{"compound": "orthorhombic CoFe", "space_group": "Imma", "system": "starting from the C2/m structure", "method": "MEAM (force field)", "average volume per atom [A^3/atom]": 12, "experimental value": "CoFe (Pm-3m): volume = 11.66 Å³/atom (diffraction)"}
{"compound": "tetragonal SrNi2As2", "space_group": "I4/mmm", "system": "+1% biaxial strain parallel to (001)", "method": "RPBE", "average volume per atom [A^3/atom]": 19}
{"compound": "tetragonal ordered Cd0.5Hg0.5Se", "space_group": "P-4m2", "method": "LDA", "average volume per atom [A^3/atom]": 28}
{"compound": "orthorhombic ordered Ge0.4Si0.6", "space_group": "Imm2", "system": "uniaxial strain ε = +1% along [001]", "method": "r²SCAN", "average volume per atom [A^3/atom]": 21}